With DFT (PBE), we obtain for tetragonal RhO<sub>2</sub> in I4<sub>1</sub>/amd a volume per atom of 12 Å³ per atom.

Calculations on hexagonal ZrSiC<sub>2</sub> in P6<sub>3</sub>mc (biaxial ε<sub>∥</sub> = -1%, (10-10) plane) with DFT (PBEsol) yield a volume per atom of 13 Å³ per atom.

Calculations on hexagonal Si<sub>2</sub>GeC in P6<sub>3</sub>mc (biaxial ε<sub>∥</sub> = +3%, (0001) plane) with DFT (PBE) yield a cell parameter a of 3.582 Å, a lattice parameter c of 11.79 Å, a crystallographic density D<sub>x</sub> of 3.569 g/cm3, a mean nearest-neighbour (NN) spacing of 2.077 Å, a smallest first-neighbour distance of germanium of 2.314 Å and a longest center-to-vertex distance in the Ge coordination polyhedron of 2.400 Å.

With DFT (PBE), we obtain for Ca3BiTaO7 in I4mm a volume per atom of 17 Å³ per atom.

With PBE+D3, we obtain for a sheet of In4Ga2Se5S (remark: doubtful) an electron affinity of 4.0 eV.

Calculations on rock-salt BaSe in Fm-3m (biaxial ε<sub>∥</sub> = +1.5%, (001) plane) with PBE+D3(BJ) yield a calculated energy gap of 1.9 eV. When unstrained BaSe (Fm-3m) is measured, the band gap is 3.58 eV.

With DFT (r2SCAN), we obtain for monoclinic SnWO<sub>5</sub> in Pm (under 5 GPa pressure) a volume per atom of 12 Å³ per atom.

Calculations on defect chalcopyrite CdGa<sub>2</sub>Se<sub>4</sub> (biaxial ε<sub>∥</sub> = +0.75%, (110) plane) with PET-OMat-S (machine-learned potential) yield an energy difference ΔE with respect to the unstrained lattice of 0.638 meV/atom and an average in-plane stress (tensile positive) of 0.501 GPa.

Calculations on tetragonal CaLiBi in P4/nmm with DFT (r2SCAN) (remark: doubtful) yield a conduction-band effective mass of 0.93 m0.

With DFT (PBEsol), we obtain for tetragonal MnFePd<sub>3</sub>Ni<sub>3</sub> in P-4m2 (biaxial ε<sub>∥</sub> = +0.5%, (001) plane) a cell parameter a of 3.697 Å, a lattice parameter c of 7.362 Å, a crystallographic density D<sub>x</sub> of 10.00 g/cm3, a mean nearest-neighbour (NN) spacing of 2.550 Å, a smallest first-neighbour distance of manganese of 2.614 Å and a longest center-to-vertex distance in the Mn coordination polyhedron of 2.698 Å.

With GW (G0W0 from LDA), we obtain for rock-salt LiCl in Fm-3m (+2% biaxial strain in the (111) plane) a calculated energy gap of 8.9 eV. In the lab, unstrained LiCl (rock-salt, Fm-3m) shows a band gap of 9.5 eV (approximate).

Calculations on B1 NaI with PET-OMAD-S (machine-learned potential) (remark: without LO-TO splitting) yield an ω<sub>max</sub>(Γ) of 113 cm⁻¹. In experiments on NaI (Fm-3m), the highest zone-centre phonon is 115 cm⁻¹ (film, far-infrared transmission).